{"compound": "monoclinic YGaAl₄N₆", "space_group": "Cm", "method": "PET-OMAD-S+D3(BJ) (machine-learned potential)", "GH [GPa]": 67.36, "polycrystalline Young's modulus (Hill) [GPa]": 179.4, "polycrystalline Poisson's ratio ν (Hill average)": 0.331, "longitudinal sound speed in the polycrystalline material [km/s]": 7.951, "speed of sound (shear waves, polycrystal) [km/s]": 3.994, "Debye temperature from elastic wave velocities [K]": 591.0}
{"compound": "orthorhombic Nb₆Cr₃Ni₃C₂", "space_group": "Imm2", "method": "GGA-PBE", "a-axis length [angstrom]": 8.073, "unit cell dimension b [angstrom]": 8.131, "unit-cell parameter c [angstrom]": 11.50}
{"compound": "CrFeNiZn", "space_group": "P4mm", "method": "GGA-PBEsol", "net magnetization [Bohr magnetons per atom]": 1.49}
{"compound": "monoclinic Hg₂ZnTe₃", "space_group": "C2", "method": "RPBE+D3", "conduction-band effective mass [m_0]": 0.24}
{"compound": "CaSiO3", "space_group": "R-3c", "method": "GGA-PBEsol", "cell volume per atom [Å³/atom]": 9.3, "measured": "CaSiO3 (P-1): volume = 13.36 Å³/atom (diffraction)"}
{"compound": "orthorhombic InAgO", "space_group": "Cmme", "method": "GGA-PBE", "remark": "doubtful: it includes the strain energy of another functional's geometry", "heat of formation [eV atom⁻¹]": -0.27}
{"compound": "orthorhombic ordered Hf₀.₅Zr₀.₅O₂", "space_group": "Cmmm", "method": "WC", "remark": "doubtful: it includes the strain energy of another functional's geometry", "ΔE (vs. Pmmn phase) [meV/atom]": 33.78}
{"compound": "orthorhombic WSb₂", "space_group": "Pnnm", "method": "GGA-PBEsol", "density of states within about 0.2 eV of the Fermi energy [states/eV per atom]": 0.791}
{"compound": "hexagonal ZrTaN₂", "space_group": "P6̄m2", "system": "under an applied pressure of 2 GPa", "method": "PET-MAD-S 1.6 (machine-learned potential)", "cell volume per atom [Å³/atom]": 11.1}
{"compound": "half-Heusler HfNiSi", "method": "GGA-PBEsol", "remark": "without LO-TO splitting", "highest-frequency Γ mode without LO–TO splitting [cm⁻¹]": 310}
{"compound": "B2AlSb3", "space_group": "I-4m2", "method": "GGA-PBEsol", "Debye temperature from elastic wave velocities [K]": 368.2}
{"compound": "orthorhombic WRuO₄", "space_group": "Cmmm", "method": "GGA-PBEsol", "density of states within about 0.2 eV of the Fermi energy [states/eV per atom]": 0.482}
{"compound": "L10 FeNi", "space_group": "P4/mmm", "system": "(001) in-plane biaxial strain of +2%", "method": "r²SCAN", "density of states within about 0.2 eV of the Fermi energy [states/eV per atom]": 0.624, "average electron speed at the Fermi level [10⁵ m/s]": 4.888, "spin polarization near EF [%]": -55.02, "largest single-site spin moment (m_max) [Bohr magnetons]": 2.898, "measured": "unstrained FeNi (alloy, Fm-3m): ordered moment = 2.6 μB (for Fe, neutron diffuse scattering)"}
{"compound": "face-centered cubic palladium", "method": "RPBE", "density of states within about 0.2 eV of the Fermi energy [states/eV per atom]": 2.239, "average electron speed at the Fermi level [10⁵ m/s]": 2.787}
{"compound": "orthorhombic Lu₄FeGe₈", "space_group": "Pmm2", "method": "GGA-PBE", "net magnetization [Bohr magnetons per atom]": 0.07}
{"compound": "orthorhombic Si₂GeO₆", "space_group": "C222", "system": "(001) plane strained biaxially by +2%, remaining dimensions unchanged", "method": "PBE+D3(BJ)", "remark": "doubtful", "reciprocal of the direction-averaged inverse hole effective mass [m_0]": 2.708}
{"compound": "cubic barium peroxide", "space_group": "Fm3̄m", "method": "rSCAN", "density of states within about 0.2 eV of the Fermi energy [states/eV per atom]": 2.939, "average electron speed at the Fermi level [10⁵ m/s]": 1.190}
{"compound": "RuCoSi4", "space_group": "R-3m", "system": "at 5 GPa", "method": "MACE-MPA-0 (machine-learned potential)", "cell volume per atom [Å³/atom]": 13.7}
{"compound": "Bi2RuFeO6", "space_group": "C2/m", "system": "at 3 GPa", "method": "HSE03", "net magnetization [Bohr magnetons per atom]": 0.60}
{"compound": "tetragonal BaCaTi₂O₆", "space_group": "P4mm", "system": "(001) in-plane biaxial strain of -3%", "method": "MACE-MPA-0 (machine-learned potential)", "E_strain [meV/atom]": 4.388, "direction-averaged in-plane stress σip (positive for tension) [GPa]": -1.413}
{"compound": "rhombohedral Pb₃ZnSeTe₃", "space_group": "R3m", "method": "PET-MAD-S 1.6 (machine-learned potential)", "remark": "without LO-TO splitting", "highest-frequency Γ mode without LO–TO splitting [cm⁻¹]": 185}
{"compound": "trigonal ZrGeSi₂O₈", "space_group": "P3m1", "method": "r²SCAN", "conduction-band effective mass [m_0]": 0.65}
{"compound": "monoclinic Ti₄Pt₃RuSi₈", "space_group": "Pm", "method": "GGA-PBE", "volumetric mass density [g/cm^3]": 7.303, "average nearest-neighbour interatomic distance [angstrom]": 2.471, "a-axis length [angstrom]": 6.048, "unit cell dimension b [angstrom]": 3.522, "unit-cell parameter c [angstrom]": 11.80, "angle β between the conventional lattice vectors a and c [°]": 94.03}
{"compound": "CsCl-type ruthenium monosilicide", "system": "(110) in-plane biaxial strain of -1.5%", "method": "GGA-PBEsol", "lowest optical phonon frequency at Γ (imaginary shown as negative) [cm⁻¹]": 217.9}
{"compound": "WS2", "space_group": "P63/mmc", "system": "+1.5% biaxial strain in the (0001) plane", "method": "TASK", "calculated electronic band gap [eV]": 1.04, "measured": "unstrained WS2 (2H, P63/mmc): band gap = 1.35 eV (single crystal, 300 K, indirect, optical absorption)"}
{"compound": "trigonal K₃NaTe₂O₈", "space_group": "P3̄m1", "method": "GGA-PBEsol", "remark": "doubtful", "reciprocal of the direction-averaged inverse hole effective mass [m_0]": 2.968}
{"compound": "HfZrS₃Se", "system": "ultrathin sheet", "method": "GGA-PBEsol", "heat of formation [eV atom⁻¹]": -1.57}
{"compound": "W3MoS8", "space_group": "P-6m2", "system": "at 2 GPa", "method": "HSE06@PBE", "calculated electronic band gap [eV]": 1.16, "measured": "Mo0.25W0.75S2 (alloy, P63/mmc): optical gap = 1.9 eV (1 layer, reflectance contrast at room temperature)"}
{"compound": "cubic tungsten", "space_group": "Fm3̄m", "method": "GGA-PBE", "density of states within about 0.2 eV of the Fermi energy [states/eV per atom]": 1.296, "average electron speed at the Fermi level [10⁵ m/s]": 4.690}
{"compound": "trigonal ordered PbGe₀.₅Sn₀.₅", "space_group": "P3m1", "method": "revTPSS", "density of states within about 0.2 eV of the Fermi energy [states/eV per atom]": 0.568, "average electron speed at the Fermi level [10⁵ m/s]": 7.541}
{"compound": "rhombohedral ordered In₁.₅Ga₀.₅O₃", "space_group": "R3", "system": "(0001) in-plane biaxial strain of +3%", "method": "GGA-PBEsol", "calculated electronic band gap [eV]": 0.70}
{"compound": "V2CoNiSi8", "space_group": "R3m", "system": "+2% biaxial strain in the (0001) plane, other dimensions held", "method": "GGA-PBEsol", "density of states within about 0.4 eV of the Fermi energy [states/eV per atom]": 0.489}